DFT results

According to GGA-PBE, NaCl (common salt) has a calculated minimum direct band gap of 4.962 eV. In experiments on it, the band gap is 8.5 eV (NaCl structure, approximate value).
According to GGA-PBE, Hf1 Mo2 N3 in No. 187 (biaxial ε∥ = +2.4%, (0001) plane) has an average DOS within approximately ±0.4 eV of the Fermi level of 0.443 states/eV per atom.
At the MACE-MPA-0 (machine-learned potential) level, Cu1 Zn1 in No. 166 shows a V/N of 13.1 Å^3/atom. In experiments on Cu1 Zn1 (Pm-3m), the volume is 12.77 Å³/atom (diffraction).
According to GGA-PBEsol, LiNbO3 (lithium metaniobate) in No. 15 has a V/N of 11.9 Å^3/atom. Experimentally, LiNbO3 (R3c) has a volume of 10.61 Å³/atom (293 K, diffraction).
According to GGA-PBEsol, Co1 Ni1 Si4 in No. 123 (-2.4% strain along [100], no Poisson relaxation) has an average nearest-neighbor distance of 2.280 angstrom, a minimum first-shell distance around Co of 2.269 angstrom and a distance from cobalt to the furthest atom in its first coordination sphere of 2.287 angstrom.
At the r2SCAN+rVV10 level, Br8 Ca5 Cl2 in No. 85 shows a hole effective mass (harmonic mean over directions) of 2.644 mₑ.
At the rigid-ion Morse (force field) level, SrAl4O7 (strontium dialuminate) in No. 15 (-1.2% [100] uniaxial strain) shows a V/N of 12.5 Å^3/atom. Measurements on unstrained SrAl4O7 (C2/c) find a volume of 13.03 Å³/atom (diffraction).
At the GGA-PBEsol level, CaCu5-type LaCo5 in P6/mmm shows an average DOS within approximately ±0.2 eV of the Fermi level of 1.590 states/eV per atom, a spin polarisation near the Fermi level of -79.38 % and a maximum spin magnetic moment on a single atom of 1.439 Bohr magnetons. As measured, it has an ordered moment of 1.76 μB (for Co, 293 K, time-of-flight neutron powder diffraction).
At the PET-MAD-S 1.6 (machine-learned potential) level, As1 P1 Pd2 Sr1 in No. 107 shows an enthalpy of formation of -0.87 eV atom⁻¹.
At the RPBE level, Se4 Ti1 Zr1 in No. 115 (at a pressure of 2 GPa) (remark: doubtful) shows an average DOS within approximately ±0.2 eV of the Fermi level of 0.096 states/eV per atom.
According to GGA-PBE, Al4 Ni2 Rh1 Ru1 in No. 166 has a D_calc of 6.913 g/cm3, an average nearest-neighbor distance of 2.547 angstrom, a unit cell dimension a of 4.177 angstrom, a c-axis lattice parameter of 20.47 angstrom and an average distance from the Rh site to its 8 nearest neighbors of 2.565 angstrom.
According to RPBE, Al1 In1 N4 Sc2 in No. 8 (at a pressure of 10 GPa) has an electron effective mass of 0.53 mₑ.
According to GGA-PBEsol, Mg1 O2 Zn1 in No. 26 (-1% [100] uniaxial strain) has a calculated minimum direct band gap of 2.009 eV. In experiments on Mg1 O2 Zn1 (alloy, P63mc), the band gap is 4.5 eV (film).
According to r2SCAN meta-GGA, Ba1 Ga4 Ti1 in No. 191 has a net magnetization of 0.33 μ_B/atom.
According to GGA-PBEsol, Al1 Ga2 P3 in No. 119 has a D_calc of 3.550 g/cm3, an average nearest-neighbor distance of 2.358 angstrom, a unit cell dimension a of 3.854 angstrom, a c-axis lattice parameter of 16.33 angstrom and an average distance from the P site to its 4 nearest neighbors of 2.359 angstrom.
According to PET-OMAD-S (machine-learned potential), 6H-carborundum (P63mc starting geometry (form 2)) has an energy relative to the P63mc (form 1) phase of -0.86 meV atom⁻¹.
According to GGA-PBEsol, In3Tl2AlSb6 in C222 has a calculated bandgap energy of 0.00 eV.
At the RPBE level, Hf5ZrN6 in P-6m2 (-3.6% biaxial strain in the (11-20) plane) shows an average DOS within approximately ±0.4 eV of the Fermi level of 0.210 states/eV per atom.
According to RPBE, Co1 Cu1 in No. 59 has a V/N of 11.8 Å^3/atom.
At the DFT-LDA level, Ge2 Sr1 Zn2 in No. 139 (at a pressure of 1.5 GPa) shows a calculated bandgap energy of 0.00 eV. Measurements on Ge2 Sr1 Zn2 (I4/mmm) at ambient pressure find a band gap of 0 eV (metallic, no gap).
According to GGA-PBEsol, gamma-titanium monoaluminide in No. 123 (at a pressure of 6 GPa) has an average DOS within approximately ±0.2 eV of the Fermi level of 0.880 states/eV per atom and a Fermi velocity averaged over the Fermi surface of 3.769 10⁵ m/s.
At the PET-OMAD-S (machine-learned potential) level, Mo1 N2 Zr1 in No. 187 (biaxial ε∥ = +0.5%, (0001) plane) shows a V/N of 10.7 Å^3/atom.
At the DFT-LDA level, Si5 Sn1 in No. 156 (biaxial ε∥ = -0.5%, (0001) plane) shows an E(ε) − E(0) of 0.608 meV atom⁻¹ and an average in-plane stress (σxx + σyy)/2 (tensile > 0) of -0.891 GPa.
At the HSE06+D3(BJ) level, As2 Sn2 Sr1 in No. 166 (biaxial ε∥ = +0.8%, (0001) plane) (remark: doubtful: the step to a band edge, which was taken from another method's bands, may not hold here) shows a calculated bandgap energy of 0.00 eV.